Within DFT-HSE06, Ru2LaSiAs in I4mm (at 2 GPa) is found to have an average volume per atom of 17.6 Å³/atom.
Au3Rh in Pm-3m was studied in RPA@PBEsol (remark: doubtful: it includes the strain energy of another functional's geometry), where its alloy formation energy referenced to the Fm-3m phases of gold and rhodium equals 153.8 meV/atom.
Within DFT (LDA), GeSe in P3m1 is found to have a lowest zone-centre optic mode frequency (negative when imaginary) of 178.7 cm^-1.
ZrGe5N8 in R-3m was studied in PET-MAD-S 1.6+D3(BJ) (machine-learned potential), where its elastic tensor component C44 equals 135.0 GPa, its ν_VRH equals 0.232, its longitudinal wave velocity of the polycrystalline aggregate equals 8.090 km s⁻¹, its isotropic aggregate VS equals 4.778 km s⁻¹ and its Debye characteristic temperature from elastic data equals 720.3 K.
Within DFT (LDA), Sc6Mg2C in Fm-3m is found to have an average volume per atom of 20.4 Å³/atom.
Within optB86b-vdW, Mo2TiSiC4 in P3m1 is found to have a density of states N(E) averaged over approximately EF ± 0.2 eV of 0.450 states/eV per atom.
Within DFT-r2SCAN, Ta2Ag4AsPO12 in P1 is found to have a mean electronic dielectric constant ε∞ of 3.899 and a zero-frequency electronic refractive index (directional average) of 1.974.
HgHfBr6 in R-3 was studied in SevenNet-0+D3(BJ) (machine-learned potential), where its ΔHf equals -1.27 eV per atom.
Y2Si2O7 in Fd-3m was studied in DFT-PBEsol, where its ΔHf equals -3.22 eV per atom.
Within DFT-PBEsol, MoRb2H4Br2 in I4/mmm (remark: doubtful: two programs disagree under PBEsol) is found to have a largest single-site spin moment (m_max) of 1.050 μ_B.
TiCdCu2S2Se2 in Fmm2 was studied in DFT-PBEsol (remark: without LO-TO splitting), where its highest phonon wavenumber at q = 0 (without LO–TO splitting) equals 399 cm^-1.
Within MACE-MPA-0 (machine-learned potential), Mg3Zn2S5 in R-3m is found to have a ΔHf of -1.05 eV per atom.
Within DFT (LDA), chalcopyrite CuBSe2 is found to have an average volume per atom of 16.2 Å³/atom.
C6N4 in P2_1/c was studied in PET-OMat-S+D3(BJ) (machine-learned potential) (remark: without LO-TO splitting), where its highest phonon wavenumber at q = 0 (without LO–TO splitting) equals 2274 cm^-1.
ZnBeS2 in Pmc2_1 was studied in DFT-HSE06, where its calculated minimum direct band gap equals 4.451 eV.
Experimentally, InTlTe2 (I4/mcm) at ambient pressure has a volume of 32.28 Å³/atom (diffraction). TlSe-type InTlTe2 (at 6 GPa) was studied in PET-OMAD-S (machine-learned potential), where its average volume per atom equals 26.8 Å³/atom.